[r²SCAN] SrLaMnSbO₆ (space group Pc, no. 7): largest atomic moment = 4.14 μB, magnetisation = 0.00 T, lead of parallel spins over the best other order = -25 meV per magnetic atom
[r2SCAN+rVV10] CoSn4 (space group P4/nbm) (remark: the magnetic order is undecided): largest atomic moment = 0.22 μB, magnetisation = 0.02 T, size of the spin polarisation at Fermi level = 4 %, lead of parallel spins over the best other order = 0.1 meV per magnetic atom
[r²SCAN] cerium iridium aluminum silicide (CeIrAl₄Si₂) (space group P4/mmm, no. 123) (remark: the magnetic order is undecided): largest atomic moment = 0.93 μB, magnetisation = 0.00 T, size of the spin polarisation at Fermi level = 0.00 %, lead of parallel spins over the best other order = -1 meV per magnetic atom [observed: ordered moment 1.41 μB (for Ce, at 3.2 K, by neutron diffraction, on a powder)]
[r2SCAN+rVV10] Sr₆Sb₃O (space group Cmc2₁, no. 36) (remark: the magnetic order is undecided): largest atomic moment = 0.03 μB, magnetisation = 0.02 T, size of the spin polarisation at Fermi level = 33 %
[r²SCAN] infinite-layer SrFeO2 (space group P4/mmm): largest atomic moment = 3.30 μB, magnetisation = 0.00 T, lead of parallel spins over the best other order = -141 meV per magnetic atom [observed: ordered moment 3.6 μB (for Fe, 10 K, neutron powder diffraction)]
[r²SCAN] magnesium osmium oxide (Mg₃OsO₆) (space group R3̄, no. 148): largest atomic moment = 1.06 μB, magnetisation = 0.22 T, size of the spin polarisation at Fermi level = 100 %, lead of parallel spins over the best other order = 27 meV per magnetic atom
[r²SCAN] wilkmanite (Ni3Se4) (space group C2/m): largest atomic moment = 0.88 μB, magnetisation = 0.04 T, size of the spin polarisation at Fermi level = 41 %
[HSE06] lithium nickel oxide (LiNi₃O₄) (space group C2/m, no. 12) (remark: the magnetic order is undecided): largest atomic moment = 1.68 μB, magnetisation = 0.00 T
[r²SCAN] Mn-Ni-Zn compound MnNi₆Zn (space group Fm3̄m, no. 225): largest atomic moment = 3.43 μB, magnetisation = 0.86 T, size of the spin polarisation at Fermi level = 31 %, lead of parallel spins over the best other order = 58 meV per magnetic atom
[r2SCAN+U] CuCd₂(PO₄)₂ (space group P1̄, no. 2): largest atomic moment = 0.70 μB, magnetisation = 0.00 T, lead of parallel spins over the best other order = -1 meV per magnetic atom
[r2SCAN+U] yttrium molybdenum oxide (Y₃MoO₇) (space group C222₁, no. 20) (remark: the magnetic order is undecided): largest atomic moment = 0.53 μB, magnetisation = 0.08 T, lead of parallel spins over the best other order = 0.0 meV per magnetic atom
[r2SCAN+U] chromium uranium oxide (Cr₂UO₆) (space group P3̄1m, no. 162): largest atomic moment = 2.36 μB, magnetisation = 0.00 T, lead of parallel spins over the best other order = -39 meV per magnetic atom